Compound  Symmetry  System  measured  Functional  Remark  Result
hexagonal HfB₂  -  -  -  GGA-PBEsol  without LO-TO splitting  highest zone-center phonon frequency 823 cm-1
CuZn2GaS4  I-42m  -  volume 19.03 Å³/atom (299 K, diffraction)  LDA  -  volume 18.3 Å³/atom
InGaAlAs₃  No. 156  -  -  PET-MAD-S 1.6 (machine-learned potential)  -  volume 24.7 Å³/atom
calcite-type MnCO₃  -  (101̄0) in-plane biaxial strain of -0.5%  unstrained MnCO3 (calcite, R-3c): ordered moment 5 μB (for Mn)  r²SCAN  -  largest spin moment on one atom 4.560 μB; energy relative to the unstrained cell 0.333 meV/atom; mean in-plane stress, positive in tension -0.874 GPa
VTaO4  I41md  -  -  PET-OMat-S (machine-learned potential)  -  volume 11.5 Å³/atom
BiInN₂  No. 123  -  -  GGA-PBEsol  -  elastic constant C13 84.33 GPa; elastic constant C33 254.7 GPa; elastic constant C44 72.50 GPa; Poisson's ratio (Hill average) 0.273; longitudinal speed of sound in a polycrystal 4.986 km/s; transverse speed of sound in a polycrystal 2.786 km/s
Zr₂Pt₃S₂Se₈  No. 164  +3.6% uniaxial strain parallel to [112̄0]  -  PBE+D3(BJ)  -  mean transverse strain -1.116 %
Hg₆SSe₂Te₃  No. 156  -  -  PET-OMat-S (machine-learned potential)  without LO-TO splitting  highest zone-center phonon frequency 226 cm-1
Ni₂MnGa  No. 225  +1.5% [111] uniaxial strain, lateral dimensions fixed  Ni2MnGa (Fm-3m): ordered moment 2.27 μB (for Mn, 230 K, Mn on Mn site)  GGA-PBE  -  density of states within about 0.2 eV of the Fermi level 0.683 states/eV per atom; mean Fermi velocity 4.228 10⁵ m/s; spin polarisation near the Fermi level -33.46 %; largest spin moment on one atom 3.251 μB
GeSi3O8  P3  -  -  HSE06  -  calculated smallest direct gap 6.496 eV
YTaO₄  No. 115  -  -  GGA-PBE  -  hole mass (harmonic mean over directions) 1.396 m_e
TiSSe  No. 164  -  -  PBE+D3(BJ)  -  density 4.585 g/cm³; mean distance to the nearest neighbour 2.476 Å; lattice constant a 3.413 Å; lattice constant c 11.41 Å; mean distance from the Ti site to its 6 nearest neighbours 2.476 Å
Mn₃Ir₂Al₃  No. 187  -  -  GGA-PBE  -  lattice constant a 4.250 Å; lattice constant c 7.803 Å; density 8.574 g/cm³; mean distance to the nearest neighbour 2.502 Å; shortest distance from Al to its first shell of neighbours 2.454 Å; longest distance from Al to its first shell of neighbours 2.805 Å
PbSnPCl  No. 160  -  -  GGA-PBEsol  -  lattice constant a 4.125 Å; lattice constant c 21.22 Å; density 6.250 g/cm³; mean distance to the nearest neighbour 2.875 Å
Co10As4P  R-3m  -  -  GGA-PBE  -  volume 12.7 Å³/atom
NbMo  No. 65  -  -  GGA-PBE  -  longest distance from Nb to its first shell of neighbours 2.808 Å
ordered GaP₀.₅Sb₀.₅  No. 115  17% unlike-species pairs, P4̄m2 ordering  -  WC  doubtful: it includes the strain energy of another functional's geometry  energy relative to the P-4m2 order with 33% unlike pairs -3.772 meV/atom
Li2Hf2MnF14  C2/m  -  -  PBE+U  -  formation energy -3.46 eV/atom
Li₂Cu₂WS₄  No. 121  -  -  GGA-PBE  -  volume 18.3 Å³/atom
Hf₃NbO₈  No. 221  (001) in-plane biaxial strain of -3%  -  r²SCAN  -  density 10.39 g/cm³; mean distance to the nearest neighbour 2.139 Å; shortest distance from Hf to its first shell of neighbours 2.142 Å; longest distance from Hf to its first shell of neighbours 2.147 Å; strain normal to the (001) plane 1.508 %
Sr₃ZrHfTiO₉  No. 38  (100) in-plane biaxial strain of +0.75%  -  PET-OMAD-S (machine-learned potential)  -  energy relative to the unstrained cell 1.465 meV/atom; mean in-plane stress, positive in tension 2.357 GPa
CoAg  P-6m2  -  -  EAM (force field)  -  bulk modulus 143 GPa
BaRh₂Ge₂  No. 139  -  -  MACE-MPA-0 (machine-learned potential)  -  formation energy -0.76 eV/atom
MoGe  No. 198  (001) in-plane biaxial strain of +2%  -  GGA-PBEsol  -  density of states within about 0.2 eV of the Fermi level 0.763 states/eV per atom; energy relative to the unstrained cell 14.99 meV/atom; mean in-plane stress, positive in tension 7.509 GPa